Calculated properties

Nb₆Fe₇ μ phase by DFT-PBEsol → average volume per atom 13 Å³/atom
alpha-MoB2 (space group P6/mmm) by PET-OMat-S (machine-learned potential) → average volume per atom 9 Å³/atom; vs measured: volume 8.14 Å³/atom (diffraction)